We ran PET-OMat-S (machine-learned potential) on a two-dimensional structure of GeSSe (-1.5% biaxial strain in its plane) (remark: without LO-TO splitting) and found that its highest zone-center phonon is 360 cm-1.

When S3SeSn2 (P3m1) (at 1 GPa) is calculated with PBE0@PBE, the theoretical band gap is 1.94 eV.

When GeSi (Fm-3m) (on the lattice of SiSn) is calculated with PBE (remark: doubtful), the mean Fermi velocity is 13.09 10⁵ m/s.

When Ge4SSe2Te (Cm) is calculated with PBE (remark: doubtful: it includes the strain energy of another functional's geometry), the formation energy is -0.19 eV/atom.

We ran r2SCAN on C2NbSi (P6_3mc) (at 6 GPa) and found that its density of states at the Fermi level is 0.423 states/eV per atom.

When CsRbAu2O4 (Amm2) is calculated with MACE-MPA-0+D3(BJ) (machine-learned potential) (remark: doubtful: it relaxed to a cell whose proportions differ from the given one's by over 8%), the lowest optical phonon at the zone centre (negative if imaginary) is 55.28 cm⁻¹.

When Se4TaW (P-6m2) (+0.75% uniaxial strain along [11-20]) is calculated with PBE+D3(BJ), the lattice constant a is 3.362 Å, the lattice constant c is 12.51 Å, the density is 9.190 g/cm³, the mean distance to the nearest neighbour is 2.562 Å, the shortest distance from Ta to its first shell of neighbours is 2.579 Å and the longest distance from Ta to its first shell of neighbours is 2.584 Å. Experiment gives unstrained W0.50Ta0.50Se2 (alloy, CdCl2 type, R-3m) a density of 8.999 g/cm³ (powder, X-ray density).

We ran PBEsol on CoMnO7V2 (C2) (-3% uniaxial strain along [010]) and found that its volume is 11.6 Å³/atom.

We ran optB88-vdW on zirconium disulfide (ZrS2) (P6_3mc) and found that its shear modulus (Hill average) is 22.48 GPa, its Young's modulus (Hill average) is 56.97 GPa, its elastic constant C11 is 135.6 GPa, its elastic constant C12 is 30.38 GPa and its elastic constant C13 is 12.91 GPa.

We ran r2SCAN on L1₂-ordered AgPt3 (remark: doubtful) and found that its mean Fermi velocity is 4.134 10⁵ m/s.

We ran LDA on rock salt cesium chloride (Fm-3m) and found that its volume is 38.0 Å³/atom. Experiment gives CsCl (Fm-3m) a volume of 43.24 Å³/atom (diffraction).

When As2GaIn2Sb (Imm2) is calculated with r2SCAN, the formation energy is -0.34 eV/atom.

We ran PBEsol on GeNi2Si (Pmn2_1) (+0.75% uniaxial strain along [001]) and found that its volume is 12.5 Å³/atom.

We ran PBE on Fe2Co3Au3 (P-4m2) and found that its magnetic moment is 1.36 μB/atom.

We ran MACE-MPA-0 (machine-learned potential) on Cd6Se5Te (R3) and found that its elastic constant C44 is 11.35 GPa.

We ran r²SCAN+rVV10 on tin monoxide (SnO) (Pmn2_1) and found that its volume is 19.0 Å³/atom. When SnO (P4/nmm) is measured, the volume is 17.46 Å³/atom (diffraction).

When TaNb2N3 (P-3m1) is calculated with LDA, the theoretical band gap is 0.00 eV.

When Ba2FeNbO6 (P4/mmm) (started as P4/mmm) is calculated with r2SCAN (remark: not the ground state), the density of states within about 0.2 eV of the Fermi level is 0.141 states/eV per atom, the spin polarisation near the Fermi level is -52.15 % and the largest spin moment on one atom is 3.801 μB.

When a two-dimensional structure of tantalum disulfide (TaS2) (-1.6% biaxial strain in its plane) is calculated with PBE, the work function is 5.87 eV.

When NaVTiO4 (Pnma) is calculated with PBE+U, the lattice constant a is 9.430 Å, the lattice constant b is 3.028 Å and the lattice constant c is 11.35 Å.

We ran LAK on Ca2HfZrO6 (Fm-3m) and found that its theoretical band gap is 4.27 eV.

We ran PBEsol on AlGaIn2O6 (R3) (-1% uniaxial strain along [0001]) and found that its theoretical band gap is 2.19 eV.

When indium phosphide (InP) (P-6m2) is calculated with GFN1-xTB (tight binding), the shear modulus (Hill average) is 36.21 GPa, the Young's modulus (Hill average) is 95.40 GPa and the energy relative to the R-3m structure is 107.2 meV/atom. Experiment gives InP (zincblende, F-43m) a shear modulus of 36.5 GPa (isotropic polycrystal average) and a Young's modulus of 93.8 GPa (isotropic polycrystal average).

We ran TPSS on lanthanum yttrium oxide (LaYO3) (P3m1) (+2.4% biaxial strain in the (0001) plane) and found that its theoretical smallest direct gap is 4.439 eV.